{"compound": "monoclinic Sc3YB2N6", "space_group": "No. 8", "system": "biaxially strained by -1% in the (100) plane", "method": "r²SCAN+rVV10", "calculated energy band gap [eV]": 2.35}
{"compound": "tetragonal CoNiSi4", "space_group": "No. 123", "system": "biaxially strained by +1.5% in the (001) plane", "method": "LAK", "calculated energy band gap [eV]": 0.00}
{"compound": "tetragonal SrFCl", "space_group": "No. 129", "system": "cell parameters taken from BaFCl", "method": "DFT-HSE06", "calculated energy band gap [eV]": 6.72}
{"compound": "hexagonal ScZn2Te3H", "space_group": "No. 187", "method": "DFT-HSE06", "calculated energy band gap [eV]": 0.00}
{"compound": "orthorhombic Pb2ZrNbO6", "space_group": "No. 25", "method": "DFT-r2SCAN", "calculated energy band gap [eV]": 0.00}
{"compound": "orthorhombic ordered In0.75Ga0.25Sb", "space_group": "No. 38", "method": "DFT-PBEsol", "calculated energy band gap [eV]": 0.00}
{"compound": "rhombohedral Pb3HgSeTe3", "space_group": "No. 160", "method": "PBEsol0", "calculated energy band gap [eV]": 1.59}
{"compound": "trigonal Cd3Hg3S4Se2", "space_group": "No. 156", "method": "DFT-PBE", "calculated energy band gap [eV]": 0.00}
{"compound": "4H diamond (C)", "space_group": "P63/mmc", "method": "WC", "calculated energy band gap [eV]": 4.43, "observed": "C (phase not stated): band gap 5.5 eV (indirect)"}
{"compound": "monoclinic GeSi3C3Sn", "space_group": "No. 5", "system": "+4.5% equibiaxial strain in (001), other strain components zero", "method": "DFT-PBEsol", "calculated energy band gap [eV]": 0.28}
{"compound": "4H-SiC", "system": "biaxially strained by +0.5% in the (0001) plane", "method": "HSE06@PBE", "calculated energy band gap [eV]": 3.21, "observed": "unstrained SiC (4H, P63mc): band gap 3.26 eV (indirect)"}
{"compound": "tetragonal ordered Sc0.5In0.5N", "space_group": "No. 123", "system": "uniaxial strain ε = +0.75% along [001]", "method": "optB88-vdW", "calculated energy band gap [eV]": 0.23}
{"compound": "tetragonal LaRhGe3", "space_group": "No. 107", "system": "biaxially strained by -1.2% in the (110) plane", "method": "DFT-r2SCAN", "calculated energy band gap [eV]": 0.00, "observed": "unstrained LaRhGe3 (I4mm): band gap 0 eV (a metal, no gap)"}
{"compound": "SnS2", "space_group": "Fd-3m", "system": "+1.6% uniaxial strain along [111]", "method": "PBE0@PBE", "calculated energy band gap [eV]": 2.67, "observed": "unstrained SnS2 (P-3m1): band gap 2.28 eV (single crystal, 300 K, indirect, XPS and IPES)"}
{"compound": "cubic LuBr2", "space_group": "No. 225", "method": "DFT-PBE", "calculated energy band gap [eV]": 0.00}
{"compound": "Tl3Ga3S2Se4", "system": "sheet", "method": "DFT-PBEsol", "calculated energy band gap [eV]": 1.18}